{"formula": "WMo₃S₂Se₆", "sg": "P6̄m2, hexagonal", "xc": "r²SCAN+D3(BJ)", "volume [Å^3/atom]": 19.8}
{"formula": "delafossite ScCuO₂", "sg": "R3̄m, rhombohedral", "case": "under biaxial strain of +1.5% in the (0001) plane", "measured": "unstrained ScCuO2 (R-3m): volume = 12.75 Å³/atom (diffraction)", "xc": "DFT-HSE06", "volume [Å^3/atom]": 13.2}
{"formula": "TaSiC2", "sg": "P-4m2", "xc": "DFT-r2SCAN", "volume [Å^3/atom]": 12.3}
{"formula": "TiSnZrS₃Se₃", "sg": "R3, rhombohedral", "xc": "rev-vdW-DF2", "volume [Å^3/atom]": 23.3}
{"formula": "RbCaLuF₆", "sg": "P6̄, hexagonal", "xc": "WC", "volume [Å^3/atom]": 13.4}
{"formula": "MoVPt₂Te₈", "sg": "P2, monoclinic", "xc": "r²SCAN+rVV10", "remark": "doubtful", "volume [Å^3/atom]": 26.4}
{"formula": "ordered Si₀.₁₂₅Ge₀.₈₇₅", "sg": "P4̄m2, tetragonal", "xc": "DFT-PBEsol", "volume [Å^3/atom]": 22.6}
{"formula": "LaAsO₄", "sg": "I4₁/amd, tetragonal", "xc": "DFT-r2SCAN", "volume [Å^3/atom]": 15.0}
{"formula": "ZrTi₇Au₂Ag₂", "sg": "I4mm, tetragonal", "case": "under biaxial strain of +2.25% in the (001) plane", "xc": "SevenNet-l3i5 (machine-learned potential)", "volume [Å^3/atom]": 17.9}
{"formula": "Ag₂Ta₂Se₅S", "sg": "Cm, monoclinic", "case": "uniaxial strain ∥ [010]: -1%", "xc": "PET-OMAD-S (machine-learned potential)", "volume [Å^3/atom]": 20.0}
{"formula": "ZrTa₂C₃", "sg": "I4/mmm, tetragonal", "case": "uniaxial strain ∥ [100]: -1.2%", "xc": "DFT-r2SCAN", "volume [Å^3/atom]": 11.6}
{"formula": "AgCu2Al4", "sg": "R-3m", "case": "at 6 GPa", "xc": "EAM (force field)", "volume [Å^3/atom]": 14.6}
{"formula": "Hf4TiMo", "sg": "Amm2", "case": "at 4 GPa", "xc": "DFT-HSE06", "volume [Å^3/atom]": 19.9}
{"formula": "Li₃SbO₄", "sg": "I4/mmm, tetragonal", "measured": "Li3SbO4 (P2/c): volume = 9.49 Å³/atom (293 K, diffraction)", "xc": "PET-OMat-S (machine-learned potential)", "volume [Å^3/atom]": 9.6}
{"formula": "hexagonal La₂O₃", "sg": "P3̄m1, trigonal", "case": "uniaxial strain ∥ [112̄0]: +1%", "measured": "unstrained La2O3 (Ia-3): volume = 18.62 Å³/atom (diffraction)", "xc": "PET-OMat-S (machine-learned potential)", "volume [Å^3/atom]": 16.6}
{"formula": "In₄Al₃P₆Sb", "sg": "R3m, rhombohedral", "xc": "DFT-HSE06", "volume [Å^3/atom]": 24.6}
{"formula": "Ba7FeBi2O2", "sg": "I4/mmm", "xc": "MACE-MPA-0 (machine-learned potential)", "volume [Å^3/atom]": 36.5}
{"formula": "Hf₃Rh₂CoAl₃", "sg": "P6̄2m, hexagonal", "xc": "SevenNet-0 (machine-learned potential)", "remark": "doubtful: it relaxed to a cell whose proportions differ from the given one's by over 8%", "volume [Å^3/atom]": 16.4}
{"formula": "Al₅P₂AsSb₂", "sg": "Imm2, orthorhombic", "case": "at 6 GPa", "xc": "DFT-r2SCAN", "volume [Å^3/atom]": 22.6}
{"formula": "Zr₂RuGe₂", "sg": "P4/mbm, tetragonal", "case": "uniaxial strain ∥ [110]: -0.5%", "xc": "DFT-PBEsol", "volume [Å^3/atom]": 17.1}
{"formula": "Co₃CuAl₂", "sg": "P3m1, trigonal", "case": "at 1.5 GPa", "xc": "DFT-PBEsol", "volume [Å^3/atom]": 11.6}
{"formula": "NbWMo₆", "sg": "P4/mmm, tetragonal", "xc": "MS-B86bl", "volume [Å^3/atom]": 15.8}
{"formula": "zinc-blende SnC", "sg": "F-43m", "xc": "DFT-PBEsol", "volume [Å^3/atom]": 15.9}
{"formula": "Nb₄ZnC₂As", "sg": "P6̄m2, hexagonal", "xc": "DFT-PBEsol", "volume [Å^3/atom]": 14.1}
{"formula": "Ba₂N₆IBr", "sg": "Pm, monoclinic", "xc": "DFT-HSE06", "volume [Å^3/atom]": 22.2}
{"formula": "CsZnBi", "sg": "P4/nmm, tetragonal", "xc": "DFT-PBEsol", "volume [Å^3/atom]": 34.6}
{"formula": "Sc4RuCo", "sg": "I422", "case": "at 4 GPa", "xc": "HSEsol", "volume [Å^3/atom]": 18.0}
{"formula": "Pt₃Al", "sg": "Pm3̄m, cubic", "case": "under biaxial strain of -1.6% in the (110) plane", "xc": "DFT-r2SCAN", "volume [Å^3/atom]": 14.5}
{"formula": "VMnFe", "sg": "P4/nmm", "xc": "DFT-PBEsol", "volume [Å^3/atom]": 11.3}
{"formula": "Ti₄N₂O₅", "sg": "I4cm, tetragonal", "xc": "DFT-PBEsol", "volume [Å^3/atom]": 9.6}
{"formula": "K₂ZnCdAs₂", "sg": "P4̄m2, tetragonal", "xc": "DFT-r2SCAN", "volume [Å^3/atom]": 26.0}
{"formula": "GaBiTe₂", "sg": "R3̄m, rhombohedral", "xc": "DFT-r2SCAN", "volume [Å^3/atom]": 31.0}